First-principles data

CdO6Rb2Se2 in R-3m by HSE06 -> calculated lowest direct bandgap 5.64 eV, ρ_calc 4.65 g/cc, signed distance to the hull of all other phases (positive above) -15 meV/atom [expt.: band gap = 4.75 eV (powder, UV-vis diffuse reflectance)]
trirutile-type lithium hexafluorotitanate by HSE06 -> calculated lowest direct bandgap 6.79 eV
KMoNbO6 in P1 by HSE06 -> calculated lowest direct bandgap 3.53 eV
SrHI in P4/nmm by HSE06 -> calculated lowest direct bandgap 4.20 eV
Sn(OH)2 in C2/c by HSE06 -> calculated lowest direct bandgap 2.38 eV
ClFN2Th2 in P4/nmm by HSE06 -> calculated lowest direct bandgap 4.27 eV
Ba2HfO4 in I4/mmm by HSE06 -> calculated lowest direct bandgap 5.05 eV
delta-lithium aluminum oxide by HSE06 -> calculated lowest direct bandgap 8.37 eV, ρ_calc 3.54 g/cc, signed distance to the hull of all other phases (positive above) 35 meV/atom [expt.: density = 3.51 g/cm³ (δ)]
Cl5Cs2OV in I4mm by HSE06 -> calculated lowest direct bandgap 2.14 eV
CaP2S6Sn in P2_1 by HSE06 -> calculated lowest direct bandgap 2.95 eV, calculated E_gap with SO coupling 2.83 eV
AgRhS2 in R-3m by HSE06 -> calculated lowest direct bandgap 2.15 eV
O6ReTa in P1 by r²SCAN -> calculated lowest direct bandgap 1.67 eV
zincblende zinc(II) selenide in F-43m by HSE06 -> calculated lowest direct bandgap 2.33 eV, ρ_calc 5.17 g/cc, signed distance to the hull of all other phases (positive above) -540 meV/atom [expt.: band gap = 2.7 eV (p-type), density = 5.26 g/cm³ (theoretical density)]
antimonyl chloride in C2/m by HSE06 -> calculated lowest direct bandgap 3.36 eV
TlRa2TaO6 in Fm-3m by r²SCAN -> calculated lowest direct bandgap 2.70 eV
Br2NbO2 in P-1 by r²SCAN+D4 -> calculated lowest direct bandgap 0.82 eV
NaNbSe2 in P6_3/mmc by r²SCAN+rVV10 -> calculated lowest direct bandgap 1.31 eV
LiP2 in C2/m by r²SCAN -> calculated lowest direct bandgap 1.57 eV
Cd2PI in Pmc21 by HSE06 -> calculated lowest direct bandgap 2.17 eV
GaH2NTe4 in P1 by HSE06+D3 -> calculated lowest direct bandgap 1.65 eV, ρ_calc 5.59 g/cc, signed distance to the hull of all other phases (positive above) 28 meV/atom
ClRhS in Pmmn by HSE06 -> calculated lowest direct bandgap 0.90 eV
Hf2N2Se in P6_3/mmc by HSE06 -> calculated lowest direct bandgap 2.83 eV, ρ_calc 10.34 g/cc, signed distance to the hull of all other phases (positive above) -115 meV/atom
BeO5Th2 in Cm by HSE06 -> calculated lowest direct bandgap 5.47 eV, ρ_calc 8.73 g/cc, signed distance to the hull of all other phases (positive above) 228 meV/atom
BiNbO4 in C2/c by HSE06 -> calculated lowest direct bandgap 3.75 eV [expt.: BiNbO4 (P-1): optical gap = 3.36 eV (at an unstated temperature, by diffuse reflectance, on a polycrystal)]